Calculated properties

| Formula | Space group | System | Functional | Result | expt. |
|---|---|---|---|---|---|
| rhombohedral H1 K1 Se1 | R3m, #160 | - | DFT (PBEsol) | mass per unit volume 2.688 g/cm³; avg. NN distance r_NN 1.975 Å; cell length a 5.090 Å; c 9.837 Å; average distance from the K site to its 3 nearest neighbors 2.944 Å | - |
| tetragonal Ba1 Pd1 Te1 | I41md, #109 | - | r2SCAN meta-GGA | mass per unit volume 6.947 g/cm³; avg. NN distance r_NN 2.987 Å; cell length a 4.660 Å; c 16.35 Å; average distance from the Ba site to its 12 nearest neighbors 3.572 Å | - |
| LaYGe2 | Amm2 | - | r2SCAN meta-GGA | mass per unit volume 6.185 g/cm³; avg. NN distance r_NN 2.882 Å; cell length a 4.048 Å; b-axis lattice constant 4.460 Å; c 11.09 Å | - |
| monoclinic mercury(II) metavanadate (HgV2O6) | C2/m, #12 | - | r2SCAN meta-GGA | mass per unit volume 5.521 g/cm³; avg. NN distance r_NN 1.748 Å; b-axis lattice constant 3.616 Å; c 6.867 Å; average distance from the Hg site to its 6 nearest neighbors 2.404 Å | - |
| Ga2AlNAs2 | Cm | - | r2SCAN meta-GGA | mass per unit volume 5.018 g/cm³; avg. NN distance r_NN 2.111 Å; cell length a 12.36 Å; b-axis lattice constant 3.741 Å; c 5.197 Å; lattice parameter β (conventional cell) 114.6 ° | - |
| tetragonal As1 B5 N4 | I-4, #82 | - | r2SCAN meta-GGA | mass per unit volume 4.231 g/cm³; avg. NN distance r_NN 1.630 Å; cell length a 6.126 Å; c 3.870 Å; average distance from the As site to its 4 nearest neighbors 1.906 Å | - |
| trigonal Ga1 Ge1 P1 | P3m1, #156 | - | r2SCAN meta-GGA | mass per unit volume 4.539 g/cm³; avg. NN distance r_NN 2.368 Å; cell length a 3.908 Å; c 9.586 Å; average distance from the Ga site to its 4 nearest neighbors 2.393 Å | - |
| tetragonal Li2 O4 P1 Tl1 | I-42m, #121 | - | HSE06 hybrid DFT | mass per unit volume 5.144 g/cm³; avg. NN distance r_NN 1.839 Å; cell length a 5.271 Å; c 7.279 Å; average distance from the Li site to its 4 nearest neighbors 2.159 Å | - |
| HfAl2 | P6/mmm | - | r2SCAN meta-GGA | mass per unit volume 7.385 g/cm³; avg. NN distance r_NN 2.691 Å; average distance d_avg from Al to the 3 nearest atoms 2.546 Å | HfAl2 (P63/mmc): density = 7.532 g/cm³ (X-ray) |
| monoclinic Ge1 Pd5 | C2/m, #12 | - | r2SCAN meta-GGA | mass per unit volume 11.21 g/cm³; avg. NN distance r_NN 2.531 Å; cell length a 9.028 Å; b-axis lattice constant 4.264 Å; c 5.396 Å; lattice parameter β (conventional cell) 120.4 ° | - |
| monoclinic As3 Hf3 N2 P1 Zr3 | Cm, #8 | - | r2SCAN meta-GGA | mass per unit volume 9.024 g/cm³; avg. NN distance r_NN 2.429 Å; cell length a 6.115 Å; b-axis lattice constant 10.59 Å; c 6.536 Å; lattice parameter β (conventional cell) 108.2 ° | - |
| rhombohedral La1 Pd2 Sb1 | R-3m, #166 | - | r2SCAN meta-GGA | mass per unit volume 8.771 g/cm³; avg. NN distance r_NN 2.819 Å; cell length a 4.643 Å; c 14.40 Å; average distance from the La site to its 14 nearest neighbors 3.353 Å | - |
| tetragonal scandium tantalate (ScTaO4) | I41/amd, #141 | - | HSE06 hybrid DFT | mass per unit volume 6.109 g/cm³; avg. NN distance r_NN 1.882 Å; cell length a 6.890 Å; c 6.639 Å; average distance from the Ta site to its 4 nearest neighbors 1.841 Å | - |
| orthorhombic Ga5 Hf1 | Cmmm, #65 | - | r2SCAN meta-GGA | mass per unit volume 8.524 g/cm³; avg. NN distance r_NN 2.782 Å; cell length a 3.985 Å; b-axis lattice constant 13.33 Å; c 3.867 Å; average distance from the Ga site to its 12 nearest neighbors 2.907 Å | - |
| monoclinic Al2 In3 Sb1 Te6 | C2/m, #12 | - | DFT (PBEsol) | mass per unit volume 6.240 g/cm³; avg. NN distance r_NN 2.932 Å; cell length a 7.351 Å; b-axis lattice constant 12.65 Å; c 7.753 Å; lattice parameter β (conventional cell) 108.3 ° | - |
| CaSn4 | I4/mmm | - | r2SCAN meta-GGA | mass per unit volume 5.612 g/cm³; avg. NN distance r_NN 3.139 Å; cell length a 4.545 Å; c 14.75 Å; mean radius of the first coordination shell around the tin site 3.159 Å | - |
| tetragonal Br1 Cl1 Na2 | P4/nmm, #129 | (2,2) superlattice | r2SCAN meta-GGA | mass per unit volume 2.791 g/cm³; avg. NN distance r_NN 2.802 Å; cell length a 4.087 Å; c 11.49 Å; average distance d_avg from Br to the 6 nearest atoms 2.915 Å; average distance d_avg from Cl to the 6 nearest atoms 2.855 Å | - |
| rhombohedral Al3 Ni1 Ti2 | R-3m, #166 | - | r2SCAN meta-GGA | mass per unit volume 4.429 g/cm³; avg. NN distance r_NN 2.588 Å; cell length a 5.097 Å; c 11.77 Å; average distance from the Ni site to its 6 nearest neighbors 2.452 Å | - |
| cubic Ba1 O8 Sr1 Y4 | F-43m, #216 | - | HSE06 hybrid DFT | mass per unit volume 4.927 g/cm³; avg. NN distance r_NN 2.310 Å; cell length a 9.848 Å; average distance d_avg from Ba to the 4 nearest atoms 2.483 Å; average distance d_avg from Sr to the 4 nearest atoms 2.420 Å | - |
| rhombohedral Au3 Pt1 Sr2 | R-3m, #166 | - | r2SCAN meta-GGA | mass per unit volume 12.09 g/cm³; avg. NN distance r_NN 2.994 Å; cell length a 5.747 Å; c 13.85 Å; average distance from the Au site to its 6 nearest neighbors 2.863 Å | - |
| orthorhombic Ge4 S1 Se2 Te1 | Cmmm, #65 | - | r2SCAN meta-GGA | mass per unit volume 5.588 g/cm³; avg. NN distance r_NN 2.779 Å; cell length a 7.982 Å; b-axis lattice constant 11.30 Å; c 4.005 Å; average distance from the Ge site to its 6 nearest neighbors 2.829 Å | - |
| orthorhombic Ag1 Ga1 Sn1 Y1 | Pmmm, #47 | - | r2SCAN meta-GGA | mass per unit volume 7.444 g/cm³; avg. NN distance r_NN 3.092 Å; cell length a 4.324 Å; b-axis lattice constant 4.421 Å; c 4.495 Å; average distance from the Ag site to its 12 nearest neighbors 3.121 Å | - |
| CaNbVO6 | Cm | - | r2SCAN meta-GGA | mass per unit volume 3.976 g/cm³; avg. NN distance r_NN 1.854 Å; cell length a 9.645 Å; b-axis lattice constant 3.712 Å; c 7.180 Å; lattice parameter β (conventional cell) 114.6 ° | - |
| wurtzite-derived Zn2SbN3 | Cmc21 | - | r2SCAN meta-GGA | mass per unit volume 6.316 g/cm³; avg. NN distance r_NN 1.993 Å; cell length a 9.984 Å; b-axis lattice constant 5.750 Å; c 5.396 Å; average distance from the Sb site to its 4 nearest neighbors 2.002 Å | - |
| SbAlO2S | P4mm | - | HSE06 hybrid DFT | mass per unit volume 4.849 g/cm³; avg. NN distance r_NN 2.054 Å; cell length a 3.660 Å; c 5.439 Å; average distance from the Sb site to its 4 nearest neighbors 2.285 Å | - |
| cubic Cu1 Pd2 Sn1 | Fm-3m, #225 | - | r2SCAN meta-GGA | mass per unit volume 10.66 g/cm³; avg. NN distance r_NN 2.714 Å; cell length a 6.268 Å; average distance from the Cu site to its 8 nearest neighbors 2.714 Å | Cu1 Pd2 Sn1 (cabriite, Pmmm): density = 10.7 g/cm³ (calculated from measured cell, X-ray) |
| hexagonal S1 Se1 Ti4 | P-6m2, #187 | - | r2SCAN meta-GGA | mass per unit volume 4.990 g/cm³; avg. NN distance r_NN 2.532 Å; cell length a 3.241 Å; c 11.07 Å; mean radius of the first coordination shell around the titanium site 2.875 Å | - |
| Heusler TaNi2Al | - | (001)-plane biaxial strain: +0.5% | r2SCAN meta-GGA | mass per unit volume 10.31 g/cm³; avg. NN distance r_NN 2.572 Å; shortest bond length from Al to its first coordination sphere 2.572 Å; distance from Al to its farthest first-shell neighbor 2.572 Å; out-of-plane strain normal to (001) -0.734 % | - |
| Cd2SnSiBi4 | I-4 | - | r2SCAN meta-GGA | mass per unit volume 6.980 g/cm³; avg. NN distance r_NN 2.780 Å; cell length a 6.665 Å; c 12.93 Å; average distance from the Bi site to its 4 nearest neighbors 2.861 Å | - |
| cubic Al1 Cu1 Ni1 Ti1 | F-43m, #216 | (001)-plane biaxial strain: +0.5% | r2SCAN meta-GGA | mass per unit volume 6.323 g/cm³; avg. NN distance r_NN 2.562 Å; shortest bond length from Cu to its first coordination sphere 2.562 Å; distance from Cu to its farthest first-shell neighbor 2.562 Å; out-of-plane strain normal to (001) -0.634 % | - |
| L12 TaRh3 | Pm-3m, #221 | - | r2SCAN meta-GGA | mass per unit volume 14.10 g/cm³; avg. NN distance r_NN 2.732 Å; cell length a 3.864 Å; average distance from the Rh site to its 12 nearest neighbors 2.732 Å | a = 3.86 Å |
| tetragonal In1 Na1 Te2 | I4/mcm, #140 | - | DFT (PBEsol) | mass per unit volume 5.425 g/cm³; avg. NN distance r_NN 2.986 Å; cell length a 8.219 Å; c 7.124 Å; average distance from the Na site to its 10 nearest neighbors 3.499 Å | a = 8.33 Å |